Compound; Space group; System; Functional; Volume [Å³ per atom]; lab value
BeCu₂GeS₄; I4̄; (001) in-plane biaxial strain of -1%; PET-OMat-S+D3(BJ) (machine-learned potential); 17; -
strontium molybdenum selenide SrMoSe₃; Pm3̄m; -; hybrid DFT (HSE06); 25; -
Cd₄O₈SiSn; P2/m; under 3 GPa; DFT-PBEsol; 12; -
Y-Pd-Au-Ga compound Y₂PdAu₃Ga₄; P4̄m2; -; hybrid DFT (HSE06); 19; -
Cu2GeSe3; Fdd2; -; DFT-PBEsol; 21; Cu2GeSe3 (Cc): volume = 21.48 Å³/atom (293 K, diffraction)
Sc-Co-In compound Sc₃CoIn₂; P4/mmm; under 10 GPa; DFT-PBEsol; 18; -
Hf-Rh-Cu-Al compound Hf₂RhCu₃Al₂; P3m1; -; DFT-PBEsol; 15; -
niobium cobalt antimonide Nb₂CoSb; P2₁/m; -; optPBE-vdW; 18; -
C2N4O4Te3; C2/c; -; rVV10; 17; -
ScSi₂ (scandium disilicide); Cmcm; -; DFT-PBEsol; 16; ScSi2 (P6/mmm): volume = 15.02 Å³/atom (diffraction)
yttrium copper oxide YCuO₃; R3̄c; (0001) in-plane biaxial strain of -0.8%; HSE12s; 10; -
BeO₂ (beryllium peroxide); Pa3̄; -; hybrid DFT (HSE06); 6; -
ordered Ba₀.₅Sr₀.₅Cl₂; P4/mmm; (110) in-plane biaxial strain of +1.6%; PET-OMat-S (machine-learned potential); 32; -
lead titanium oxide PbTi₃O₇; P2₁/m; [010] axis strained uniaxially by -3%; DFT (r2SCAN); 12; -
YbNi2Ge2; I4/mmm; +3% uniaxial strain along [001]; DFT-PBEsol; 16; -
iron manganese sulfide FeMn₂S₄; C2/m; -; SevenNet-l3i5 (machine-learned potential); 13; -